Calculated properties

| Compound | Symmetry | Case | Theory | Remark | Result |
|---|---|---|---|---|---|
| Ruddlesden-Popper distrontium titanate | - | - | r2SCAN (on a learned potential's structures, which DFT didn't relax again where its forces were small, with any size correction from that potential's own relaxations) | - | 3D percolation barrier for interstitial H migration 1.015 eV |
| zircon-type terbium orthovanadate | - | - | DFT-HSE06 | 4f levels left out | calculated minimum direct energy gap 4.49 eV; calculated band gap with SOC 4.49 eV |
| inverse perovskite La$_{3}$InN(211) surface | - | - | DFT-r2SCAN | - | surface energy 1.02 J m-2 |
| strontianite (strontium carbonate) | - | - | PBEsol ΔSCF, scaled to measurement | - | estimated lowest 4f→5d absorption energy of Ce³⁺ 3.67 eV |
| Sc$_{4}$Sb$_{3}$Se | R$\bar{3}$m, No. 166 | - | r2SCAN+rVV10 | - | bulk modulus K 75 GPa |
| LaMg$_{4}$Cu$_{2}$ | P4$_{2}$/mnm, No. 136 | - | DFT-r2SCAN | - | V/N 21.1 Å^3/atom |
| Cu2BeSnTe4 | I-4 | (102) surface | r2SCAN+rVV10 | may be polar | surface energy 0.56 J m-2 |
| Hf$_{7}$ZrO$_{16}$ | I$\bar{4}$m2, No. 119 | - | QSGW | - | calculated E$_{g}$ 7.71 eV |
| KAu2Zn2 | I4/mmm | (101) surface | r2SCAN+rVV10 | - | surface energy 0.72 J m-2 |
| Hf$_{3}$Si(111) surface | P4$_{2}$/n, No. 86 | - | r2SCAN+rVV10 | - | surface energy 2.39 J m-2 |
| CsHg$_{3}$ | P6$_{3}$/mmc, No. 194 | - | r2SCAN+rVV10 | - | modulus of rigidity (G) 4 GPa; elastic modulus 11 GPa |
| Cu12OsO4(PO4)3 | P1 | - | DFT-r2SCAN | the magnetic order is undecided | maximum on-site magnetic moment 0.35 μ_B; magnetization 0.03 T; energy advantage of parallel spin alignment over the best alternative arrangement -6 meV per magnetic atom |